crystal & symmetry & functional & formation energy [eV/atom] & lab value \\
\hline
strontia (SrO) & P6$_{3}$/mmc, #194 & r2SCAN+rVV10 & -3.00 & SrO (Fm-3m): formation enthalpy -592 kJ/mol, or -3.068 eV/atom (298 K, Kubaschewski thermochemical tables) \\
BaAc3Co3NiC8 & P41 & r2SCAN+rVV10 & -0.16 & - \\
thorium orthogermanate (ThGeO$_{4}$) & I4$_{1}$/amd, #141 & hybrid DFT (HSE06) & -2.90 & - \\
Sc$_{4}$GaS$_{3}$ & I4/mmm, #139 & DFT (r2SCAN) & -1.76 & - \\
HfSb & P2$_{1}$3, #198 & DFT (r2SCAN) & -0.61 & - \\
Ca2Zr3C2O3 & R-3m & DFT (r2SCAN) & -2.29 & - \\
InGa$_{3}$S$_{4}$ & Pnma, #62 & r2SCAN+rVV10 & -0.74 & - \\
La$_{5}$Sb$_{3}$ & P6$_{3}$/mcm, #193 & DFT (r2SCAN) & -1.18 & formation enthalpy -853.7 kJ/mol, or -1.106 eV/atom (300 K, direct-reaction isoperibol calorimetry) \\
TmWB4 & Pbam & hybrid DFT (HSE06) & -0.66 & - \\
TiSnSi$_{2}$Se$_{6}$ & P$\bar{3}$1c, #163 & r2SCAN+rVV10 & -0.68 & - \\
CsLaCuTe$_{3}$ & Cmcm, #63 & optB86b-vdW & -0.96 & - \\
Li$_{2}$MgSi & F$\bar{4}$3m, #216 & DFT (r2SCAN) & -0.26 & - \\
ε-bismuth trioxide & - & DFT (r2SCAN) & -1.28 & Bi2O3 (P21/c): formation enthalpy -577 kJ/mol (298 K) \\
InGaPb$_{2}$ & P4/nmm, #129 & DFT (PBEsol) & 0.06 & - \\
Ra4Sn & P4/nbm & DFT (r2SCAN) & -0.24 & - \\
Ta$_{8}$MoGa$_{2}$Sn & P4$_{2}$/mmc, #131 & DFT (r2SCAN) & -0.12 & - \\